r2SCAN run on Co3MoRu4 [Cmm2] finished: a-axis length = 5.331 Å, cell parameter along the b axis = 8.319 Å, cell parameter along the c axis = 4.611 Å, calculated density = 10.99 g/cm^3, average nearest-neighbour interatomic distance = 2.561 Å, smallest first-neighbour distance of cobalt = 2.539 Å
MACE-MPA-0 (machine-learned potential) run on Al8Au [I4/mmm] finished: second-order elastic constant C44 = 16.23 GPa, Poisson's ratio (Voigt–Reuss–Hill average) = 0.395, longitudinal wave velocity of the polycrystalline aggregate = 4.920 km/s, polycrystalline transverse sound velocity = 2.051 km/s, Debye temperature from elastic constants = 271.6 K
PBEsol run on Li2NbO3 [Immm] finished: electronic DOS in a window of about ±0.2 eV centered on the Fermi energy = 0.227 states/eV per atom
LDA run on AgAlSiTe4 [I-4], +2.4% strain along the [001] axis, no transverse cell relaxation finished: theoretical electronic band gap = 1.34 eV
r2SCAN+rVV10 run on Br6CaCr [R-3] finished: average volume per atom = 27.9 Å³ per atom
PBEsol run on TaMnNiRh [I-4m2], +0.75% uniaxial strain along [001] finished: magnetization M = 0.00 μ_B/atom
LDA run on CSn [P6_3mc], -1.6% [11-20] uniaxial strain finished: hole effective mass (harmonic mean over directions) = 0.240 m_0, strain energy = 3.118 meV/atom, stress along the uniaxial loading direction (positive for tension) = -3.946 GPa
r2SCAN run on CrNbO6Sr2 [C2/m], ferromagnetic (010) sheets with alternating magnetization finished: maximum atom-resolved spin moment = 2.697 Bohr magnetons
WC run on BaBiFSe2 [P4/nmm] finished: 50th-percentile optical transition energy = 1.765 eV
M06-2X run on 2H-CuAlO2 [P63/mmc] finished: theoretical electronic band gap = 7.29 eV
r2SCAN+D3(BJ) run on C4H12Br6O4Ta2 [P-1], 1.5 GPa finished: average volume per atom = 13.4 Å³ per atom [lab value: C4H12Br6O4Ta2 (P-1) at ambient pressure: volume 14.38 Å³/atom (100 K, diffraction)]
r2SCAN-L run on Zr3TiSe8 [P-43m] (remark: doubtful) finished: electron band mass = 0.71 m_0
vdW-DF-cx run on Al2C3Ti5 MAX phase, +2% strain along the [11-20] axis, no transverse cell relaxation finished: electronic DOS in a window of about ±0.2 eV centered on the Fermi energy = 0.343 states/eV per atom
PBEsol run on Br5CuLi4 [R3m], +2% strain along the [11-20] axis, no transverse cell relaxation finished: theoretical electronic band gap = 1.53 eV
r2SCAN+rVV10 run on C12H12Cl4N2Pt [P-1] (remark: doubtful) finished: hole effective mass (harmonic mean over directions) = 3.560 m_0
MACE-MPA-0 (machine-learned potential) run on InAlB2N4 [P3m1] finished: average volume per atom = 9.3 Å³ per atom
HSE06 run on scheelite-type O4SiZr, 16 GPa finished: average volume per atom = 9.2 Å³ per atom [lab value: O4SiZr (I41/a) at ambient pressure: volume 10.09 Å³/atom (diffraction)]
PET-OMat-S (machine-learned potential) run on Ag2HgS2SnTe2 [Aem2] finished: formation energy = -0.18 eV atom⁻¹
LAK run on AlCoGa [P4_2/mmc] finished: theoretical electronic band gap = 0.00 eV
HSE06+D3 run on Y2CBrCl [Cm], R3m order finished: total energy with respect to the P1-ordered phase = 1.508 meV/atom
r2SCAN run on NbMnC [P-62m], on the lattice of HfMnC finished: electronic DOS in a window of about ±0.2 eV centered on the Fermi energy = 0.626 states/eV per atom
BLYP run on CCdFO3Rb [P-6m2] finished: theoretical minimum direct band gap = 1.336 eV [lab value: optical gap 5.05 eV (powder, diffuse reflectance)]
r2SCAN run on Sc2ZnZr [P4/mmm] finished: average volume per atom = 21.3 Å³ per atom
PET-OMat-S (machine-learned potential) run on Pb2ZnWO6 [Fm-3m] finished: bulk modulus K = 137 GPa